Formula; Symmetry; Case; Method; Remark; Volume per atom [A^3/atom]; measured
Ru2RhAg; Pmmm; -; DFT (PBEsol); -; 14.2; -
Pb3Sn2S3Se2; R3m; at 1 GPa; DFT-LDA; -; 24.9; -
Li2Mg2TlGaO6; C2; -; DFT (r2SCAN); -; 9.9; -
MgGa2GeN4; Pm; -; rSCAN; -; 11.6; -
CaMn2As2; P-3m1; -; TM; not the ground state; 18.7; -
AgHg2InSe4; I-42m; -; hybrid DFT (HSE06); -; 28.8; -
2H-WS2; -; -; optB86b-vdW; -; 18.0; volume = 17.68 Å³/atom (diffraction)
WMoTaC3; P-6; -; HISS; -; 10.5; -
Mg2SiGeAs4; I-4; -; r²SCAN+rVV10; -; 23.8; -
VBrCl; P3m1; -; DFT-LDA; not the ground state; 20.9; -
orthorhombic MgSiN2; Pna2_1; -0.8% biaxial strain in the (001) plane; r²SCAN+D4; -; 10.4; -
Zn2HgSe2Te; Cm; -; SOGGA; -; 25.9; -